Computed values

When Hg5S4Se [Cm] is calculated with r²SCAN (remark: without LO-TO splitting), the highest phonon wavenumber at q = 0 (without LO–TO splitting) is 278 1/cm.

We ran LDA on Ta6Zn2GaAl3 [C2, No. 5] and found that its density of electronic states g(E) within roughly 0.4 eV on either side of the Fermi level is 0.433 states/eV per atom.

When ZrVS4 [P2/m] is calculated with PBEsol+DMFT, the max. long-lived d moment (PM state) is 0.916 Bohr magnetons, the largest instantaneous d-shell magnetic moment is 1.906 Bohr magnetons and the quasiparticle mass renormalization is 1.730.

We ran HSE06 on InSnSb [P3m1, No. 156] (uniaxially strained by -0.75% along [0001]) and found that its lowest zone-center optical phonon frequency (negative if imaginary) is 74.49 1/cm.

We ran PET-MAD-S 1.6 (machine-learned potential) on NaCd2InS4 [I-42m, No. 121] and found that its volume per atom is 25.9 Å³/atom.

We ran HSE06 on Ni2B [P-62m] (remark: doubtful: it includes the strain energy of another functional's geometry) and found that its ΔHf is -0.16 eV/atom. Measurements on Ni2B (tetragonal, I4/mcm) find a formation enthalpy of -0.22 eV/atom (298 K).

We ran PBEsol on chalcopyrite AgGaS2 [I-42d] (+3% biaxial strain in the (110) plane) and found that its strain energy Es is 13.22 meV per atom and its half-trace of the in-plane stress tensor (compression negative) is 3.319 GPa.

We ran HSE06 on Ba2Cd2Au4ZnCu [C222, No. 21] (in the Ba2Cd2Au4ZnAg lattice) (remark: doubtful) and found that its density of electronic states g(E) within roughly 0.2 eV on either side of the Fermi level is 0.322 states/eV per atom.

When Ca2LaTaO6 [R-3, No. 148] (in the Sr2LaTaO6 lattice) is calculated with PBEsol, the εs is 34.2. Measurements on unstrained Ca(La0.5Ta0.5)O3 (alloy, perovskite, P21/c) find a static permittivity of 23 (ceramic, microwave frequency).

When LiNbO3-type MgTiO3 [R3c] (+1% biaxial strain in the (10-10) plane) is calculated with r²SCAN (remark: without LO-TO splitting), the highest phonon wavenumber at q = 0 (without LO–TO splitting) is 790 1/cm. Experiment gives unstrained MgTiO3 (R-3) a highest zone-centre phonon of 714 cm⁻¹ (powder, 293 K, Raman spectroscopy).

We ran PET-MAD-S 1.6 (machine-learned potential) on BaSr3Co2Pd2N2 [Fmmm, No. 69] and found that its volume per atom is 20.8 Å³/atom.

We ran PBEsol on Sc4Zr [I4/m, No. 87] and found that its resistivity–mean free path product in the basal plane is 14.34 10⁻¹⁶ Ω m², its ρλ figure of merit for c-axis transport is 15.86 10⁻¹⁶ Ω m², its Poisson's ratio (Voigt–Reuss–Hill average) is 0.287, its aggregate compressional wave velocity VP is 5.143 km s⁻¹, its transverse wave speed cT in a polycrystalline solid is 2.812 km s⁻¹ and its elastic-constant Debye temperature TD is 327.9 K.

We ran r²SCAN on Na2LaO6I [R-3, No. 148] ((11-20) biaxial strain, ε = -1%) (remark: without LO-TO splitting) and found that its highest phonon wavenumber at q = 0 (without LO–TO splitting) is 759 1/cm.

We ran rVV10 on InGa7Se6S2 [P3m1, No. 156] (remark: without LO-TO splitting) and found that its highest phonon wavenumber at q = 0 (without LO–TO splitting) is 303 1/cm.

When Be2ZnSSe2 [Cmc21] is calculated with mBEEF (remark: doubtful), the me* is 0.48 m₀.

When Bi2OS2 [P4/nmm, No. 129] ((001) biaxial strain, ε = +3%) is calculated with HSE06+D3, the unit-cell parameter a is 4.045 angstrom, the c lattice constant is 13.65 angstrom, the crystallographic density Dx is 7.405 g/cm^3, the average nearest-neighbor distance is 2.509 angstrom, the shortest bond length from O to its first coordination sphere is 2.355 angstrom and the longest O bond length in the first coordination shell is 2.355 angstrom. Experimentally, unstrained Bi2OS2 (tetragonal layered, CeOBiS2 type, P4/nmm) has a = 3.961, c = 13.802 Å (300 K, synchrotron powder XRD).

We ran HISS on TaFe4Pd [F-43m] and found that its density of electronic states g(E) within roughly 0.2 eV on either side of the Fermi level is 0.484 states/eV per atom, its electron spin polarization in an energy window around EF is -4.87 % and its maximum spin magnetic moment on a single atom is 3.075 Bohr magnetons.

When Nb2Pt [P4/nmm] is calculated with r²SCAN, the ΔHf is -0.43 eV/atom.

When In3Al2P2As3 [R3m, No. 160] is calculated with MACE-MPA-0 (machine-learned potential), the lowest zone-center optical phonon frequency (negative if imaginary) is 34.59 1/cm.

When K2GeAs2 [Ibam, No. 72] is calculated with HSE06, the ΔHf is -0.46 eV/atom.

When In5AlP4Sb2 [P3m1] is calculated with r²SCAN, the calculated bandgap energy is 0.00 eV.

When CaLaPS [R3m, No. 160] is calculated with PET-MAD-S 1.6 (machine-learned potential), the volume per atom is 25.9 Å³/atom.

We ran HSE06 on ordered HgSe0.4Te0.6 [R3m, No. 160] (uniaxially strained by +0.75% along [1-100]) and found that its volume per atom is 33.0 Å³/atom.

When MgCd2ZnSe4 [Pm, No. 6] is calculated with r²SCAN, the εs is 8.9.

When CsLiSO4 (cesium lithium sulfate) [F-43m, No. 216] (in the CsLiSeO4 lattice) is calculated with r2SCANh, the calculated Eg (direct) is 6.449 eV.

We ran PBEsol on Gd3YO4F4 [Cm, No. 8] and found that its magnetic moment is 1.75 μB per atom.

When Rh2Al2Sn [P-3m1, No. 164] is calculated with PBEsol, the density of electronic states g(E) within roughly 0.2 eV on either side of the Fermi level is 0.424 states/eV per atom.

We ran DD-RSH-CAM on As2Sb2S3Se3 [R3m] and found that its calculated Eg (direct) is 0.682 eV.

We ran PBEsol on VAl [Cmmm, No. 65] and found that its ΔHf is -0.22 eV/atom.

We ran vdW-DF3-opt1 on K5AuI4 [C2/m] (remark: doubtful: it includes the strain energy of another functional's geometry) and found that its ΔHf is -1.45 eV/atom.

When In2GaAlSb4 [I-4, No. 82] is calculated with PBEsol, the single-crystal elastic constant C33 is 70.19 GPa, the single-crystal elastic constant C44 is 32.30 GPa, the Poisson's ratio (Voigt–Reuss–Hill average) is 0.276, the Vickers hardness (empirical model) is 3.792 GPa, the aggregate compressional wave velocity VP is 3.892 km s⁻¹ and the transverse wave speed cT in a polycrystalline solid is 2.167 km s⁻¹.

When GaAl3BAs5 [R3m, No. 160] (under biaxial strain of -2.25% in the (0001) plane, other dimensions fixed) is calculated with r²SCAN (remark: without LO-TO splitting), the highest phonon wavenumber at q = 0 (without LO–TO splitting) is 654 1/cm.